Calculated properties

With DFT (PBE), we obtain for NaNbS2 [P63/mmc] an a of 3.419 Å, a cell length c of 14.26 Å, a ρ_calc of 4.140 g cm⁻³, a nearest-neighbor distance averaged over all atoms of 2.589 Å, a shortest S–neighbor distance in the first coordination shell of 2.512 Å and a largest S–ligand distance in the first coordination shell of 2.512 Å. Measurements on it find a = 3.366, c = 14.52 Å (diffraction).
With DFT (PBE), we obtain for Sr3ZrSn2O9 [P4/mmm] a volume of 14 Å^3/atom.
Calculations on Ni [Fm-3m] with DFT (PBEsol) yield a volume of 10 Å^3/atom. Experimentally, it has a volume of 10.94 Å³/atom (diffraction).
Calculations on CaCd2ZnO4 [P3m1] with DFT (PBEsol) yield a harmonic average of the effective mass of holes over crystal directions of 0.550 m_e.
Calculations on NbTa3O8 [Cm] with MACE-MPA-0 (machine-learned potential) yield a volume of 14 Å^3/atom.
Calculations on GaAl2BN4 [Pmm2] (P = 8 GPa) with rev-vdW-DF2 yield an a of 2.936 Å, a b-axis lattice constant of 5.883 Å, a cell length c of 5.278 Å, a ρ_calc of 3.470 g cm⁻³, a nearest-neighbor distance averaged over all atoms of 1.659 Å and a shortest B–neighbor distance in the first coordination shell of 1.465 Å.
With DFT (PBEsol), we obtain for SrPbTi2O6 [I-42m] a ρ_calc of 6.769 g cm⁻³, a nearest-neighbor distance averaged over all atoms of 2.097 Å, an a of 5.518 Å, a cell length c of 7.840 Å and a ⟨d_NN⟩ (Pb site, 8-fold coordination) of 2.708 Å.
With DFT (PBEsol), we obtain for LaYAl2O6 [I-42m] (uniaxial [100] strain of -3.6%, laterally clamped) an electron effective mass m* of 0.61 m_e.
With vdW-DF-cx, we obtain for MnZrO2Br2 [Pmm2] (remark: doubtful) an electron effective mass m* of 1.60 m_e.
Calculations on CrNb3C2N2 [P-6m2] with MACE-MPA-0 (machine-learned potential) (remark: not the ground state) yield a volume of 11 Å^3/atom.
With DFT (PBEsol), we obtain for LiCuO2 [C2/m] a lowest zone-center optical phonon frequency (negative if imaginary) of 160.7 1/cm.
With PET-OMat-S (machine-learned potential), we obtain for KNaLi2Se2 [P4mm] a formation energy of -1.2 eV atom⁻¹.
With DFT (PBEsol), we obtain for RuCo [Pm] an electronic density of states near the Fermi level (within about 0.2 eV) of 1.343 states/eV per atom, a spin polarisation in the vicinity of the Fermi level of -9.26 % and a largest on-site spin moment of 1.436 μB.
Calculations on a sheet of InI3 with HSE06@PBE yield an EA of 4.3 eV.
With PBE+D3(BJ), we obtain for GeSiC2 [P-6m2] (+1% strain applied along the [0001] axis) (remark: without LO-TO splitting) a highest phonon wavenumber at q = 0 (without LO–TO splitting) of 920 1/cm.
Calculations on CsNaF2 [P4/mmm] with DFT (PBE) yield a formation energy of -2.4 eV atom⁻¹.
With DFT (PBEsol), we obtain for Cu3Au [Pm-3m] (constrained to the Ag3Au lattice) a calculated energy band gap of 0.0 eV. When unstrained Cu3Au (Fm-3m) is measured, the band gap is 0 eV (a metal, no gap).
Calculations on Mg3SbAs [Cmme] (P = 1.5 GPa) with DFT (PBEsol) yield a volume of 25 Å^3/atom.
Calculations on AuSbTeSe [R3m] with DFT (PBE) yield an electronic density of states near the Fermi level (within about 0.2 eV) of 0.335 states/eV per atom.
Calculations on SrTiO3 [Amm2] with SevenNet-0+D3(BJ) (machine-learned potential) yield a volume of 12 Å^3/atom. As measured, SrTiO3 (Pm-3m) has a volume of 11.85 Å³/atom (diffraction).
With DFT (PBEsol), we obtain for Rb2PtH4 [I4/mmm] a ρ_calc of 4.350 g cm⁻³, a nearest-neighbor distance averaged over all atoms of 2.020 Å, an a of 5.908 Å, a cell length c of 8.094 Å and a ⟨d_NN⟩ (Rb site, 8-fold coordination) of 2.941 Å.
Calculations on rock-salt LaS [Fm-3m] with DFT (r2SCAN) yield a volume of 25 Å^3/atom. In experiments on it, the volume is 24.24 Å³/atom (diffraction).
Calculations on Mg2MnSe3 [C2/m] (-1% isotropic strain within the (100) plane) with PET-OMat-S (machine-learned potential) yield an energy difference ΔE with respect to the unstrained lattice of 1.738 meV per atom and a mean in-plane stress σ_∥ (positive = tensile) of -1.345 GPa.
With DFT (PBEsol), we obtain for GeSiN2O [Cc] (+1% isotropic strain within the (001) plane) a volume of 13 Å^3/atom.